First-principles data

1. MnScAlO4 [R3m, #160]: r2SCAN+U+rVV10 largest atomic magnetic moment 3.96 μB, magnetisation μ_0M 0.00 T, ferromagnetic stabilization energy relative to the lowest competing magnetic order -117 meV per magnetic atom
2. CsHP2O6 [C2]: r²SCAN cell volume per atom 15.6 Å^3/atom
3. LiF [P63/mmc]: DD-r2SCANH calculated band-gap energy 14.26 eV [observed: LiF (Fm-3m): band gap = 14.2 eV]
4. NSF [P1]: r2SCAN, on the structure from r2SCAN+D4 high-frequency dielectric constant calculated with r2SCAN 2.73
5. Sm2Mg3Zn [R-3m]: the Hubbard-I limit (on PBEsol, with multiplets scaled to measurement) E(empty 4f) − E_F 0.51 eV, lanthanide valence in the Hubbard-I approximation 3
6. ordered B2Se2.5S0.5 [P2_1/c, #14]: HSE06+D3 magnetization M 0.00 μ_B/atom
7. RbSbCl6 [C2/c]: GGA-PBE heat of formation -1.11 eV atom⁻¹
8. Chevrel-phase LaMo6Se8: r²SCAN crystal density 7.00 g cm⁻³, energy relative to competing phases -16 meV/atom, atomisation energy per atom 4.76 eV atom⁻¹, DOS at E_F 0.51 per eV per atom